crystal  space group  method  remark  highest zone-center phonon frequency [cm⁻¹]  expt.
rutile-type ZrO2  P42/mnm  rigid-ion Morse (force field)  without LO-TO splitting  929  ZrO2 (monoclinic, P21/c): highest zone-centre phonon = 753 cm⁻¹ (powder, Raman spectroscopy)